DFT results

Task: estimate the optPBE-vdW result for Ni$_2$Y [Fd$\bar{3}$m, No. 227].
Answer: atomic volume 15.6 Å3/atom
Experiment gives Ni2Y (Fd-3m) a volume of 15.04 Å³/atom (diffraction).

Q: What does hybrid DFT (HSE06) give for Cd$_3$Hg$_3$Mg$_2$Se$_2$Te$_6$ [P1, No. 1]?
A: The a is 8.728 Å, the lattice parameter b is 8.726 Å, the lattice constant c is 9.085 Å, the D$_{calc}$ is 5.944 g/cm3 and the mean NN distance is 2.736 Å.

Q: What does DFT (PBEsol) give for SnSe [I4/m] (-1.6% biaxial strain in the (001) plane)?
A: The m$_h$* (harmonic average over directions) is 0.174 m_e, the E$_{strained}$ − E$_{unstrained}$ is 1.673 meV/atom and the mean in-plane stress (negative in compression) is -0.521 GPa.
Experimentally, unstrained SnSe (orthorhombic, Pnma) has a hole mass of 0.15 m_e (density-of-states).

Q: What does hybrid DFT (HSE06) give for Cs₂TlAlCl₆ [Fm3̄m, No. 225] (-0.75% biaxial strain in the (111) plane)?
A: The atomic volume is 31.8 Å3/atom.

Q: What does hybrid DFT (HSE06) give for CuInSe$_3$SnTe [P1, No. 1] (uniaxial [010] strain of -2.4%)?
A: The distance from Cu to its farthest first-shell neighbor is 2.608 Å and the average Poisson strain is 0.717 %.

Q: What does DFT (PBEsol) give for purple gold (AuAl$_2$) (under biaxial strain of -1% in the (111) plane)?
A: The atomic volume is 17.9 Å3/atom.
In experiments on unstrained AuAl2 (Fm-3m), the volume is 18.00 Å³/atom (diffraction).

Task: estimate the DFT (PBEsol) result for MnAu4Mg3 [I4/mmm] (+0.75% biaxial strain in the (001) plane).
Answer: a 4.593 Å, lattice constant c 12.78 Å, D$_{calc}$ 11.28 g/cm3, mean NN distance 2.780 Å, smallest first-neighbour distance of gold 2.773 Å and distance from Au to its farthest first-shell neighbor 3.283 Å

Q: What does DFT (PBEsol) give for CmPt$_2$ [Fd$\bar{3}$m, No. 227] (uniaxial [111] strain of -0.5%)?
A: The a is 7.623 Å, the D$_{calc}$ is 19.11 g/cm3, the mean NN distance is 2.843 Å, the smallest first-neighbour distance of platinum is 2.690 Å, the distance from Pt to its farthest first-shell neighbor is 2.701 Å and the average Poisson strain is 0.136 %.

Task: estimate the HSEsol result for Ni2CoSi [F-43m].
Answer: density of states within about 0.2 eV of the Fermi energy 0.424 states/eV per atom, average Fermi velocity 4.088 10⁵ m/s, Hill shear modulus 64.80 GPa, modulus of elasticity (Hill average) 179.8 GPa, C11 294.6 GPa and C12 252.4 GPa

Task: estimate the HSE06+D3(BJ) result for Pd$_3$Se$_5$Te [R3, No. 146] (remark: doubtful: it includes the strain energy of another functional's geometry).
Answer: formation energy -0.34 eV/atom

Q: What does DFT-LDA give for NiCu10Al3 [P3m1]?
A: The density of states within about 0.4 eV of the Fermi energy is 0.410 states/eV per atom.

Task: estimate the MACE-MPA-0 (machine-learned potential) result for Co$_4$Sc$_3$Ta [P4/mmm, No. 123] (under biaxial strain of -2% in the (001) plane).
Answer: atomic volume 14.7 Å3/atom

Task: estimate the GW (G0W0@r²SCAN) result for Na$_2$SSe [P6$_3$mc, No. 186] (+1.6% (10$\bar{1}$0) biaxial strain, out-of-plane dimension fixed).
Answer: theoretical energy gap 2.73 eV

Q: What does DFT (r2SCAN) give for AgCu$_3$Pd$_2$ [I4/mmm, No. 139]?
A: The bulk modulus is 157 GPa.

Task: estimate the vdW-DF2 result for CuSbSn [R-3m].
Answer: theoretical energy gap 0.00 eV

Task: estimate the PET-OMat-S (machine-learned potential) result for GeSiSn$_2$ [R$\bar{3}$m, No. 166].
Answer: formation energy 0.15 eV/atom

Task: estimate the rev-vdW-DF2 result for barium oxide (BaO) [P6$_3$mc, No. 186].
Answer: atomic volume 24.1 Å3/atom

Task: estimate the OFR2 result for GeInP [P3m1, No. 156].
Answer: median energy of optical transitions 3.162 eV

Q: What does DFT-LDA give for SSe$_2$TeZn$_4$ [Pmm2, No. 25] (at a pressure of 1 GPa)?
A: The atomic volume is 21.5 Å3/atom.

Q: What does HSE12s give for MnS2 [P-3m1] (+3.6% biaxial strain in the (0001) plane)?
A: The theoretical energy gap is 0.00 eV.
As measured, unstrained MnS2 (Pa-3) has a band gap of 2.0 eV (approximate value quoted from Zhou et al.).

Task: estimate the vdW-DF2 result for 1T-hafnium diselenide [P$\bar{3}$m1, No. 164].
Answer: m$_h$* (harmonic average over directions) 0.640 m_e

Q: What does WC give for CuPtZr$_4$ [I422, No. 97] (+2% (100) biaxial strain, out-of-plane dimension fixed)?
A: The density of states within about 0.2 eV of the Fermi energy is 1.196 states/eV per atom.

Q: What does mBJ give for FNb$_2$O$_7$Sb [Cmmm, No. 65]?
A: The electron effective mass is 0.38 m_e.

Task: estimate the PET-OMat-S (machine-learned potential) result for AgAu [Pm$\bar{3}$m, No. 221].
Answer: total energy with respect to the I41/amd structure 32.09 meV/atom

Task: estimate the N12 result for titanium diselenide (TiSe$_2$) [P6$_3$mc, No. 186] (under biaxial strain of -1.6% in the (0001) plane).
Answer: density of states within about 0.2 eV of the Fermi energy 0.351 states/eV per atom

Q: What does DFT-LDA give for CoPd [P4/mmm, No. 123]?
A: The net spin moment is 1.10 μB/atom.
As measured, CoPd (Fm-3m) has a saturation moment per atom of 1.16 μB (extrapolated to 0 K and infinite field, magnetic induction).

Q: What does rev-vdW-DF2 give for F [Fmmm] (at 6 GPa)?
A: The electron effective mass is 1.04 m_e.

Q: What does DFT (r2SCAN) give for ClEuF [P4/nmm, No. 129] ([001] axis strained by +2%, remaining dimensions unchanged)?
A: The largest single-site spin moment (m$_{max}$) is 6.600 μ_B, the E$_{strained}$ − E$_{unstrained}$ is 1.400 meV/atom and the applied uniaxial stress (σ > 0 for tension) is 1.528 GPa.

Q: What does DFT (PBEsol) give for GePd$_2$ [P4/nmm, No. 129] (under biaxial strain of +2.4% in the (001) plane)?
A: The atomic volume is 15.6 Å3/atom.

Task: estimate the DFT (PBEsol) result for Cl$_6$CuNi [R$\bar{3}$, No. 148].
Answer: atomic volume 19.1 Å3/atom

Task: estimate the DFT (r2SCAN) result for Pb$_4$SSe$_2$Te [I$\bar{4}$m2, No. 119].
Answer: a 6.239 Å, lattice constant c 12.44 Å, D$_{calc}$ 7.863 g/cm3 and mean NN distance 3.038 Å

Q: What does DFT (PBEsol) give for Fe2As2O7 [P21/c]?
A: The density of states within about 0.4 eV of the Fermi energy is 0.442 states/eV per atom, the electron spin polarization in an energy window around E$_F$ is -96.33 % and the largest single-site spin moment (m$_{max}$) is 3.502 μ_B.